Calculated properties

DFT-PBEsol predicts that zinc-blende cadmium sulfide ((001)-plane biaxial strain: +1.2%) (remark: without LO-TO splitting) has a highest zone-center phonon of 234 cm-1. When CdS (F-43m) is measured, the highest zone-centre phonon is 246 cm⁻¹ (film, 4.1 nm, 100 K, in situ resonant Raman). EAM (force field) predicts that the Ta-W-Ti compound TaW$_2$Ti in #47 has a bulk modulus of 209 GPa.